Calculated properties

Formula, Space group, Case, measured, Method, Remark, Result
LaGa2Ge2, P-3m1, -, -, vdW-DF-C09, -, DOS near E_F (about ±0.4 eV) 0.345 states/eV per atom
Ru4Ni3, -, "(100) film, about 8 Å thick ({221} on the underlying cubic axes), with Ir for the outermost Ru", -, HISS, -, DOS near E_F (about ±0.2 eV) 0.747 states/eV per atom
RbSrCl2Br, P4/mbm, -, -, PBEsol, -, lowest optical phonon frequency at Γ (imaginary shown as negative) 22.89 cm^-1; one-third of the trace of the high-frequency dielectric tensor 2.719; mean long-wavelength refractive index 1.649; n_e − n_o 0.030
Ca5Pd2, C2/c, "(001) surface, 7.6 Å film", -, r²SCAN, -, work function φ 2.87 eV
Zr2Ta2MoC5, C2/m, "neutral zirconium vacancy (V_Zr), periodic cell with 30 atoms", -, HSEsol+SOC, -, DOS near E_F (about ±0.4 eV) 0.225 states/eV per atom
NbGa5Se9, P1, close pair, -, AM05, doubtful: it includes the strain energy of another functional's geometry, energy change ΔE on forming the pair from isolated defects -1.510 eV
ScAlN2, P4/nmm, "(001) surface, 8.4 Å film", -, PBEsol, -, calculated band gap 0.70 eV
cinnabar (mercury sulfide), P3_221, "iridium-on-mercury substitution (Ir_Hg), 1 of 12 replaced", "undoped HgS (α (cinnabar, hexagonal), P3121): band gap = 2.0 eV", DSH, -, calculated widest DOS gap near the Fermi level E_F 1.553 eV; calculated energy gap between occupied and unoccupied states 1.553 eV; total magnetization of the cell 1 Bohr magnetons; maximum spin magnetic moment on a single atom 0.614 Bohr magnetons
La4AgAuSi4, Cm, -, -, WC, -, DOS near E_F (about ±0.4 eV) 0.687 states/eV per atom; alloy formation enthalpy from the C2/m parent compounds La2AgSi2 and La2AuSi2 1.065 meV/atom
V8W, I4/mmm, -, -, HSE06, -, DOS near E_F (about ±0.4 eV) 1.074 states/eV per atom
ScNi, Pm-3m, -, "formation enthalpy = -89.3 kJ/mol (give or take 0.024, by direct synthesis calorimetry)", PBEsol, -, formation energy from the elements -0.50 eV per atom
PtNi2, Cmcm, "(010) surface, 11.0 Å film", -, r²SCAN, -, surface energy γ 2.09 J m-2